Computed values

## rhombohedral CdZn2O3 (space group R3)
DFT-r2SCAN results
unit cell dimension a: 5.817 Å
lattice constant c: 16.29 Å

## pyrite-type zinc disulfide, (001) face, 12.0 Å thick
MACE-MPA-0 (machine-learned potential) results
surface formation energy: 0.20 J/m^2

## rocksalt lead selenide (space group Fm-3m), (110) face, 4.4 Å thick
DFT-PBEsol results
average nearest-neighbor distance: 2.817 Å
film thickness (nucleus to nucleus): 1.940 Å
shortest interatomic contact: 2.817 Å

## wurtzite mercury selenide (space group P63mc), (11-20) face, 4.3 Å thick
DFT-PBEsol results
calculated energy gap: 1.43 eV
measured: bulk HgSe (F-43m): band gap 0.0 eV (zero-gap material)

## monoclinic ordered Hf0.5Ti0.5Cl4 (space group P2)
r²SCAN+rVV10 results
heat of formation: -2.03 eV atom⁻¹

## C16 Zr2Rh, (101) face, 10.5 Å thick
DFT-r2SCAN results
WF: 3.71 eV

## orthorhombic ordered Hf0.5Ti0.5Si2 (space group F222), (110) face, 4.3 Å thick
DFT-PBE results
average nearest-neighbor distance: 2.472 Å
film thickness (nucleus to nucleus): 3.106 Å
shortest interatomic contact: 2.405 Å

## cubic Mg3CuO4 (space group Pm-3m)
DFT-PBE results
unit cell dimension a: 4.245 Å
density: 4.353 g/cm^3
average nearest-neighbor distance: 2.122 Å
average bond length from Cu to its 6 closest atoms: 2.122 Å

## CaF2 (space group Fm-3m), (111) surface, 6.2 Å film
DFT-HSE06 results
calculated E_g^dir: 8.668 eV
measured: bulk CaF2 (Fm-3m): smallest direct gap 12.1 eV (far-UV reflectance)

## gamma′-Fe4N (space group Pm-3m)
DFT-PBE results
atomic volume: 10.9 Å3/atom
measured: Fe4N (P-43m): volume 10.89 Å³/atom (diffraction)

## LaCN2Cl (space group P21/m)
DFT-PBEsol results
atomic volume: 15.5 Å3/atom
measured: volume 15.92 Å³/atom (diffraction)

## cubic NaI (sodium iodide) (space group Fm-3m), substitutional Te on the I site (Te_I), 6.25% Te doping
DFT-PBEsol results
unit cell dimension a: 6.393 Å
average distance from the dopant site to its 6 nearest neighbors: 3.197 Å
volume change per atom: 0.041 %

## Ac (actinium), (110)-oriented slab, ≈10 Å thick, Ac → Pb substitution at the outermost Ac sites
DFT-PBEsol results
average nearest-neighbor distance: 3.410 Å
thickness between the outermost atoms: 6.735 Å
nearest-neighbour separation between a substitutional atom and the host film: 3.368 Å

## WP2 (space group C2/m), (100) surface, 14.8 Å film
DFT-PBEsol results
surface formation energy: 1.80 J/m^2

## BiPd (space group P63/mmc), (11-20) surface, 8.5 Å film
DFT-PBE results
remark: doubtful
density of states within about 0.2 eV of the Fermi energy: 0.579 states/eV per atom

## BiSb3Se4Te2 (space group Pm), sheet, 2 layers
SevenNet-l3i5+D3(BJ) (machine-learned potential) results
energy of cleavage: 0.41 J/m^2

## alpha-cristobalite SiO2 (space group P41212), (001) surface, 21.1 Å film
AM05 results
remark: doubtful
WF: 8.06 eV
measured: SiO2 (phase not stated): work function 5 eV

## kyanite (Al2SiO5) (space group P-1), neutral Al-on-Si antisite (site 1 of 2), 32-atom cell
vdW-DF-cx results
total magnetic moment per cell: 0.998 μ_B
largest atomic spin magnetic moment: 0.255 μ_B

## orthorhombic Ge2N2O (space group Cmc21), (010) face, 5.8 Å thick
DFT-PBE results
remark: doubtful: it includes the strain energy of another functional's geometry
surface formation energy: 1.44 J/m^2

## InAl4P3As2 (space group Cm), (010) surface, 6.0 Å film
PBE+D4 results
remark: doubtful: it includes the strain energy of another functional's geometry
surface formation energy: 1.03 J/m^2

## CaCoAuAl9 (space group P-6m2), neutral Co interstitial, 24-atom cell, from the pure elements
DFT-PBE results
E_form: 0.05 eV

## orthorhombic In4Al4AsP3Bi4 (space group Imm2)
PET-OMat-S (machine-learned potential) results
heat of formation: -0.09 eV atom⁻¹

## monoclinic SnGe10Si (space group Pm), neutral Ge vacancy (V_Ge) (site 7 of 10), supercell of 24 atoms
GFN1-xTB (tight binding) results
density of states within about 0.4 eV of the Fermi energy: 0.301 states/eV per atom

## monoclinic Ti3MoSi2C6 (space group C2), (100) face, 4.8 Å thick
r²SCAN+D3(BJ)-ATM results
surface formation energy: 1.81 J/m^2